- In3YSb2S6 in Cm: DFT-PBEsol (remark: without LO-TO splitting) maximum zone-center phonon frequency (no LO-TO splitting) 257 cm⁻¹
- Ca2ScNbO6 in R-3: DFT-r2SCAN (remark: without LO-TO splitting) maximum zone-center phonon frequency (no LO-TO splitting) 815 cm⁻¹
- CaCu2Zn2 in I4/mmm: DFT-PBEsol (remark: without LO-TO splitting) maximum zone-center phonon frequency (no LO-TO splitting) 217 cm⁻¹
- Pb4Ta2O9 in P63/m: MACE-MPA-0 (machine-learned potential) (remark: without LO-TO splitting) maximum zone-center phonon frequency (no LO-TO splitting) 742 cm⁻¹
- NbCoAg in P63/mmc: MACE-MPA-0 (machine-learned potential) (remark: without LO-TO splitting) maximum zone-center phonon frequency (no LO-TO splitting) 236 cm⁻¹
- LiGaSTe in I212121: PET-OMAD-S (machine-learned potential) (remark: without LO-TO splitting) maximum zone-center phonon frequency (no LO-TO splitting) 347 cm⁻¹
- ordered Mg0.25Zn0.75Te in P-4m2: DFT-r2SCAN (remark: without LO-TO splitting) maximum zone-center phonon frequency (no LO-TO splitting) 293 cm⁻¹
- TiHg in P4/nmm: AM05 (remark: without LO-TO splitting) maximum zone-center phonon frequency (no LO-TO splitting) 251 cm⁻¹
- 3R-MoTe2: rVV10 (remark: without LO-TO splitting) maximum zone-center phonon frequency (no LO-TO splitting) 269 cm⁻¹; vs experiment: MoTe2 (P63/mmc): highest zone-centre phonon 290 cm⁻¹ (micro-Raman)
- SrPt3Cu2 in P6/mmm: DFT-HSE06 (remark: without LO-TO splitting) maximum zone-center phonon frequency (no LO-TO splitting) 249 cm⁻¹
- Ga5P2As3 in I-4m2: MACE-MPA-0 (machine-learned potential) (remark: without LO-TO splitting) maximum zone-center phonon frequency (no LO-TO splitting) 342 cm⁻¹
- MoPd3 in I4/mmm: DFT-HSE06 (remark: without LO-TO splitting) maximum zone-center phonon frequency (no LO-TO splitting) 230 cm⁻¹
- hcp Fe in P63/mmc: DFT-r2SCAN (remark: without LO-TO splitting) maximum zone-center phonon frequency (no LO-TO splitting) 338 cm⁻¹
- solid hydrogen peroxide (HO): HSE06+D3 (remark: without LO-TO splitting) maximum zone-center phonon frequency (no LO-TO splitting) 3424 cm⁻¹
- La2InFeO6 in R-3: DFT-r2SCAN (remark: not the ground state; without LO-TO splitting) maximum zone-center phonon frequency (no LO-TO splitting) 662 cm⁻¹
- In5Ga2Sb3As4 in R3m, under uniaxial strain of -2.4% in the [0001] direction: CHGNet 0.3.0 (machine-learned potential) (remark: without LO-TO splitting) maximum zone-center phonon frequency (no LO-TO splitting) 167 cm⁻¹
- ordered In0.5Al0.5P0.5As0.5 in Pmm2: DFT-PBEsol (remark: without LO-TO splitting) maximum zone-center phonon frequency (no LO-TO splitting) 404 cm⁻¹
- Na3BiS4 in I-42m, keeping the Ag3BiS4 lattice: DFT-PBEsol (remark: without LO-TO splitting) maximum zone-center phonon frequency (no LO-TO splitting) 368 cm⁻¹
- ordered Ba0.5Sr0.5Sn0.5Ge0.5 in Amm2: DFT-PBEsol (remark: without LO-TO splitting) maximum zone-center phonon frequency (no LO-TO splitting) 172 cm⁻¹
- HfAs2 in P4/nmm: SevenNet-l3i5 (machine-learned potential) (remark: without LO-TO splitting) maximum zone-center phonon frequency (no LO-TO splitting) 172 cm⁻¹
- Ga3Al3P2Sb4 in P3m1, under uniaxial strain of +1.5% in the [11-20] direction: GAM (remark: without LO-TO splitting) maximum zone-center phonon frequency (no LO-TO splitting) 408 cm⁻¹
- Al6N5P in P31m: DFT-PBEsol (remark: without LO-TO splitting) maximum zone-center phonon frequency (no LO-TO splitting) 719 cm⁻¹
- InAsO4 in I41/amd: DFT-r2SCAN (remark: without LO-TO splitting) maximum zone-center phonon frequency (no LO-TO splitting) 899 cm⁻¹
- Al3P2Sb in P3m1, -2.4% uniaxial strain along [11-20]: DFT-PBEsol (remark: without LO-TO splitting) maximum zone-center phonon frequency (no LO-TO splitting) 429 cm⁻¹